First-principles data

r²SCAN+rVV10 gives tin disulfide (P6$_3$/mmc) a calculated E$_g$^dir of 0.566 eV. In the lab, SnS2 (P-3m1) shows a smallest direct gap of 2.88 eV (optical measurement).
GW (G0W0@PBE) predicts that HgClI (P$\bar{4}$m2) has a calculated E$_g$^dir of 1.483 eV.
PBE0+D3(BJ)-ATM predicts that Sc5YN6 (C2/m) has a calculated E$_g$^dir of 2.291 eV.
HSE03 predicts that rutile (titanium dioxide) (+3% shear deformation between [001] and [100]) has a calculated E$_g$^dir of 3.087 eV. In the lab, unstrained TiO2 (rutile, P42/mnm) shows a smallest direct gap of 3.2 eV.
HSE06@PBE predicts that K$_3$Br$_2$I (I4/mmm) has a calculated E$_g$^dir of 5.012 eV.
PBEsol0 gives MgZn$_5$O$_6$ (P$\bar{3}$m1) (-3% strain applied along the [11$\bar{2}$0] axis) a calculated E$_g$^dir of 3.418 eV.
PBEsol gives Ba$_3$Sn$_2$TiO$_9$ (P4/mmm) (-0.8% biaxial strain parallel to (100)) a calculated E$_g$^dir of 1.898 eV.
r²SCAN+rVV10 gives ordered Sn$_{0.5}$Ge$_{0.25}$Si$_{0.25}$O$_2$ (Pm) (under biaxial strain of +1.5% in the (001) plane, other dimensions fixed) a calculated E$_g$^dir of 1.435 eV.